MACE-MPA-0 (machine-learned potential) predicts that Na6SbAsO8 (P23, No. 195) has a V/N of 15.1 A^3/atom. r2SCAN+D3(BJ) gives As (Pm-3m) a V/N of 19.4 A^3/atom. Measurements on As (R-3m) find a volume of 21.52 Å³/atom (299 K, diffraction). GFN1-xTB (tight binding) gives SnSi6Ge7 (C2, No. 5) a V/N of 23.6 A^3/atom. DFT (PBEsol) predicts that ordered Zr0.75Hf0.25O2 (Pmm2, No. 25) (-0.75% uniaxial strain along [100]) has a V/N of 11.0 A^3/atom.